Simulation summary

Zr-Ti-Au compound Zr₂TiAu (P4/mmm, #123), (110) facet, 4.4 Å slab by PBEsol -> calculated band-gap energy 0.0 eV
IrBiSe (P213), (001) surface, 9.4 Å film by HSE06 -> calculated band-gap energy 0.5 eV
Sr-Mg-Ag compound Sr₄Mg₃Ag (P4/mmm, #123), (110) facet, 14.3 Å slab by HISS -> calculated band-gap energy 0.0 eV
ordered W₀.₅Mo₀.₅, thin (111)-oriented layer, thickness ≈ 7 Å, Ta substituted for the outermost W by r2SCAN -> calculated band-gap energy 0.0 eV
Pb2SeTe (Pmmn), (100) surface, 17.7 Å film by HSE06 -> calculated band-gap energy 1.0 eV; vs expt.: bulk PbSe0.5Te0.5 (alloy, Fm-3m): band gap 0.3 eV (300 K, optical gap)
Ni-Au-Sn compound NiAu₂Sn₄ (C2/m, #12) by PBEsol -> calculated band-gap energy 0.0 eV
ScAl₂Si₂ (scandium aluminum silicide) (P-3m1, #164), (0001) facet, 18.5 Å slab by HSE12 -> calculated band-gap energy 0.0 eV
ordered K₀.₄Li₀.₆Br (C2/m, #12) by HISS -> calculated band-gap energy 6.2 eV
ZrNH(110) surface (F-43m, #216), 7.0 Å slab by HSE06 -> calculated band-gap energy 2.5 eV
Ca-Au-In-Ga compound CaAuInGa (C2/m, #12), (110) facet, 8.2 Å slab by r2SCAN -> calculated band-gap energy 0.0 eV
Pd-Ni compound Pd₅Ni (R32, #155), (10-10) facet, 8.1 Å slab by r²SCAN+rVV10 -> calculated band-gap energy 0.0 eV
Pd13Ni2 (P-1) by HSE06 -> calculated band-gap energy 0.0 eV